Simulation summary

alpha-quartz GeO2 | SevenNet-l3i5+D3(BJ) (machine-learned potential) | atomic volume: 13.8 A^3/atom [experiment: volume 13.53 Å³/atom (diffraction)]
SiGe5 (I-4m2) | PBEsol | atomic volume: 22.4 A^3/atom
4H-SnS2 | optB86b-vdW | atomic volume: 23.1 A^3/atom
NiAl3 (Pnma, no. 62) | EAM (force field) (remark: doubtful: it relaxed to a cell whose proportions differ from the given one's by over 8%) | atomic volume: 14.9 A^3/atom
bridgmanite (MgSiO3) (Pnma) | LDA | atomic volume: 8.0 A^3/atom [experiment: volume 8.13 Å³/atom (diffraction)]
GaAlP2 (Cm, no. 8) | SevenNet-l3i5 (machine-learned potential) | atomic volume: 20.8 A^3/atom
Sr3As4 (Fdd2) | PBEsol | atomic volume: 27.7 A^3/atom [experiment: volume 28.30 Å³/atom (diffraction)]
ZrS2 (P21/c, no. 14) | PET-MAD-S 1.6+D3(BJ) (machine-learned potential) | atomic volume: 20.5 A^3/atom
GeSiO4 (I41md, no. 109) | SevenNet-0 (machine-learned potential) | atomic volume: 8.9 A^3/atom
CdS (P63/mmc, no. 194) | PBEsol | atomic volume: 20.1 A^3/atom [experiment: CdS (F-43m): volume 24.81 Å³/atom (diffraction)]
BiSbSTe2 (R3m) | PBE+D3(BJ) | atomic volume: 29.6 A^3/atom
wurtzite AlAs (P63mc) | PET-OMAD-S (machine-learned potential) | atomic volume: 22.9 A^3/atom [experiment: AlAs (F-43m): volume 22.67 Å³/atom (diffraction)]
3R-MoS2 (R3m) | LDA | atomic volume: 16.8 A^3/atom [experiment: volume 17.73 Å³/atom (diffraction)]
BiSbTe3 (C2/m, no. 12) | SevenNet-0+D3(BJ) (machine-learned potential) | atomic volume: 32.5 A^3/atom
AlH3 (Pnnm, no. 58) | PBEsol+D3(BJ) | atomic volume: 9.5 A^3/atom [experiment: volume 9.52 Å³/atom (293 K, diffraction)]
Ba2Fe4P3Br3 (Amm2) | PBEsol | atomic volume: 22.1 A^3/atom